At the HSE level, SnIn₄Te₄ (Pa-3) shows a calculated band gap Eg of 1.37 eV.

At the HSE level, CdBi₂O₄ (P2₁/c) shows a calculated band gap Eg of 3.72 eV.

At the HSE level, ordered Cd₀.₂Zn₀.₈S (P3m1) shows a calculated band gap Eg of 2.58 eV. When Cd0.2Zn0.8S (alloy, F-43m) is measured, the band gap is 3.25 eV (film, 190 nm, optical absorption).

According to HSE, ZnGa2TeS3 (P1) has a calculated band gap Eg of 2.65 eV.

According to r²SCAN, Cs₅InC₃N₆ (P1) has a calculated band gap Eg of 2.39 eV.

At the HSE level, YScB₂O₆ (R-3) shows a calculated band gap Eg of 6.61 eV.

According to HSE, Sn₂GeS₃ (Pnma) has a calculated band gap Eg of 1.14 eV.

According to an optimally tuned hybrid with spin-orbit coupling, CdLi₂SiTe₂S₂ (C2) has a calculated band gap Eg of 3.22 eV.

At the r²SCAN level, Sc₂AuAgO₄ (R-3m) shows a calculated band gap Eg of 1.79 eV.

According to HSE, ordered Sr₀.₅Ca₀.₅Sn₃ (R-3m) has a calculated band gap Eg of 0.00 eV.

According to r2SCANh, RhPrTe (F-43m) (remark: 4f levels left out) has a calculated band gap Eg of 1.33 eV.

According to r2SCAN+rVV10, Ga₃InSe₅ (P1) has a calculated band gap Eg of 2.23 eV.

According to HSE, RbYGeO4 (Pnma) has a calculated band gap Eg of 5.22 eV.

According to HSE, WMg₃O₆ (R3) has a calculated band gap Eg of 4.84 eV.

At the HSE level, silver molybdate (Ag₂MoO₄) (Fddd) shows a calculated band gap Eg of 3.00 eV. Measurements on Ag2MoO4 (Fd-3m) find an optical gap of 3.38 eV (the highest of five samples, the lowest being 3.30 eV, at an unstated temperature, by diffuse reflectance, on a powder).

At the r2SCAN+rVV10 level, cesium nitrate (CsNO₃) (Pnma) shows a calculated band gap Eg of 3.94 eV.

At the HSE level, natisite-type lithium vanadyl silicate shows a calculated band gap Eg of 3.99 eV.

According to r²SCAN, Li2Mg3SnP4 (I-42m) (no spin) has a calculated band gap Eg of 1.99 eV.

According to HSE, AlGa₁₁O₁₈ (Cm) has a calculated band gap Eg of 4.38 eV.

At the HSE level, HfPb₂O₆ (P2₁/c) shows a calculated band gap Eg of 1.94 eV.

According to HSE, In₂AuS₃Cl (R-3m) has a calculated band gap Eg of 1.11 eV.

At the G0W0 with spin-orbit coupling level, TiY₄Ge₃O₁₄ (R-3m) shows a calculated band gap Eg of 5.16 eV.

According to HSE, CsSbSe2 (C2/c) has a calculated band gap Eg of 2.30 eV.

According to HSE, Mg₂Ge₃O₈ (R-3m) has a calculated band gap Eg of 5.32 eV.